[PET-OMat-S (machine-learned potential)] cubic potassium bromide (KBr) (Pm-3m): atomic volume = 33.0 A^3/atom; vs experiment: KBr (Fm-3m): volume = 35.94 Å³/atom (diffraction)
[MACE-MPA-0 (machine-learned potential)] tetragonal FePt2Ni (P4/mmm): atomic volume = 13.8 A^3/atom
[PBEsol] Li2SbBiO6 (R3): atomic volume = 11.9 A^3/atom
[PET-OMAD-S (machine-learned potential)] tetragonal Zr2CN (P4/mmm), P4/mmm configuration, 22% heteroatomic pairs: atomic volume = 12.3 A^3/atom
[PET-OMAD-S (machine-learned potential)] hexagonal tungsten phosphide (WP) (P-6m2): atomic volume = 14.2 A^3/atom; vs experiment: WP (Pnma): volume = 14.39 Å³/atom (diffraction)
[CHGNet 0.3.0 (machine-learned potential)] orthorhombic TaW (Cmmm), -1.2% biaxial strain parallel to (100): atomic volume = 17.0 A^3/atom
[MACE-MPA-0 (machine-learned potential)] Li2PtPdZn4 (R-3m), -2% uniaxial strain along [11-20]: atomic volume = 14.2 A^3/atom
[PBE] hexagonal TaSiC2 (P6_3mc): atomic volume = 12.5 A^3/atom
[r2SCAN+rVV10] trigonal WTiS2Se2 (P3m1): atomic volume = 20.0 A^3/atom
[PET-OMAD-S (machine-learned potential)] orthorhombic MoReS2Te2 (Imm2), -1% biaxial strain parallel to (001): atomic volume = 21.2 A^3/atom
[PBEsol] hexagonal Sc6GaTe2 (P-62m): atomic volume = 21.7 A^3/atom
[PBE] ST12 silicon: atomic volume = 18.4 A^3/atom; vs experiment: Si (Fd-3m): volume = 20.02 Å³/atom (diffraction)
[PBEsol] rhombohedral GaAlAsSb (R3m), +3% biaxial strain parallel to (0001): atomic volume = 26.9 A^3/atom
[PBEsol] rhombohedral Na2Li2SSe (R3m): atomic volume = 20.7 A^3/atom
[MACE-MPA-0+D3(BJ) (machine-learned potential)] orthorhombic AuGaF4 (Cmmm) (remark: doubtful: it relaxed to a cell whose proportions differ from the given one's by over 8%): atomic volume = 16.0 A^3/atom
[PBEsol] monoclinic NaLiMo2O4 (C2/m), +0.8% biaxial strain parallel to (100): atomic volume = 9.9 A^3/atom
[PBEsol] hexagonal Y3Ni13B2 (P6/mmm), under an applied pressure of 3 GPa: atomic volume = 12.1 A^3/atom
[PBEsol] monoclinic HfTiSi2 (P2_1/m), +1.6% biaxial strain parallel to (001): atomic volume = 16.0 A^3/atom
[MACE-MPA-0 (machine-learned potential)] tetragonal NiCu2Zn (P4/mmm): atomic volume = 12.1 A^3/atom; vs experiment: volume = 12.01 Å³/atom (diffraction)
[r2SCAN] hexagonal CdIn2SnO6 (P-6m2): atomic volume = 13.8 A^3/atom
[PET-OMat-S (machine-learned potential)] tetragonal PbCdGeS4 (I-4), +1.2% biaxial strain parallel to (001): atomic volume = 29.7 A^3/atom
[PBEsol] tetragonal tantalum arsenide (TaAs) (I4_1md): atomic volume = 17.1 A^3/atom
[GFN1-xTB (tight binding)] hexagonal boron nitride (BN) (P6_3/mmc), +2% biaxial strain parallel to (0001): atomic volume = 9.5 A^3/atom; vs experiment: unstrained BN (P63/mmc): volume = 9.04 Å³/atom (diffraction)
[PBE] hexagonal InGa2N3 (P6_3mc): atomic volume = 13.2 A^3/atom